PtCu5 (C2/m), +1% uniaxial strain along [001] | r²SCAN | theoretical band-gap energy 0.00 eV
Cd4Te3Se (P-43m), +3% biaxial strain in the (111) plane | r²SCAN | theoretical band-gap energy 0.78 eV
Si$_3$Sn (R3m), +1.5% (0001) biaxial strain | PBEsol | theoretical band-gap energy 0.00 eV
h-BN (P6$_3$/mmc) | HSE06@PBE | theoretical band-gap energy 4.81 eV; vs experiment: band gap 6.0 eV (hexagonal, direct)
Sb4Se3Te3 (C2/m), +4.5% shear strain between [010] and [100] | HSE06@PBE | theoretical band-gap energy 0.00 eV; vs experiment: unstrained Sb2Se1.5Te1.5 (alloy): optical gap 0.09 eV (optical properties)
Ga$_2$In$_2$SSe$_3$ (P3m1) | GW (G0W0 from PBE) | theoretical band-gap energy 1.25 eV
1T-SSeSn | r²SCAN | theoretical band-gap energy 1.04 eV; vs experiment: SSeSn (alloy, P-3m1): band gap 1.59 eV (nanostructure, diffuse reflectance)
AlIn$_2$O$_6$Sc (R3) | PBE | theoretical band-gap energy 2.56 eV
Al$_3$GaP$_4$ (Cc) | PBE0@PBE | theoretical band-gap energy 2.92 eV
Cs3RbLi2In2Cl12 (R3m) | r²SCAN | theoretical band-gap energy 3.99 eV
rutile-type O$_2$Zr | HSE06@PBE | theoretical band-gap energy 5.61 eV; vs experiment: O2Zr (phase not stated): band gap 5.8 eV (indirect)
HfMg$_4$O$_8$Si (C2/m), under 12 GPa | PBE | theoretical band-gap energy 3.52 eV
YScInAlO6 (R3), +3% uniaxial strain along [1-100], other dimensions held | LDA | theoretical band-gap energy 3.23 eV
BGaNP (Pmn2$_1$) | HSE06 | theoretical band-gap energy 1.82 eV
Cd$_3$S$_2$Se (P3m1), under 3 GPa | HSE06 | theoretical band-gap energy 1.55 eV
Nb2AsP (Imm2), +1.5% uniaxial strain along [001] | PBE | theoretical band-gap energy 0.00 eV
zinc-blende CdTe (F$\bar{4}$3m) | GW (G0W0 from PBE) | theoretical band-gap energy 1.33 eV; vs experiment: band gap 1.45 eV (298 K)
Mg$_4$N$_4$Re (P$\bar{4}$3m), +3% (001) biaxial strain | LAK | theoretical band-gap energy 0.00 eV
MgO$_6$Sn$_5$ (P4mm), +0.75% (001) biaxial strain | LDA | theoretical band-gap energy 0.62 eV
SeSnTe$_2$Zn$_2$ (P$\bar{3}$m1) | r²SCAN | theoretical band-gap energy 0.00 eV
MgO$_4$Zn$_3$ (R3m) | PBE | theoretical band-gap energy 1.03 eV; vs experiment: Mg0.25Zn0.75O (alloy, wurtzite, P63mc): band gap 3.8 eV (film, 300 K, optical absorption)
CdMnTe$_2$ (Pmmm), sheared by +2.4% between the [010] and [100] axes | PBEsol | theoretical band-gap energy 0.00 eV; vs experiment: unstrained CdMnTe2 (alloy, F-43m): band gap 2.2 eV (293 K, optical absorption edge)
Ba$_3$Nb$_2$O$_9$Sr (P$\bar{3}$m1) | HSE06@PBE | theoretical band-gap energy 4.81 eV
BiBrSe (Pnma), -1.6% [100] uniaxial strain | HSE06@PBE (remark: doubtful: the k-points may have missed a band edge, or a crossing of bands) | theoretical band-gap energy 2.25 eV; vs experiment: unstrained BiBrSe (Pnma): optical gap 1.54 eV (light polarised E perpendicular to c)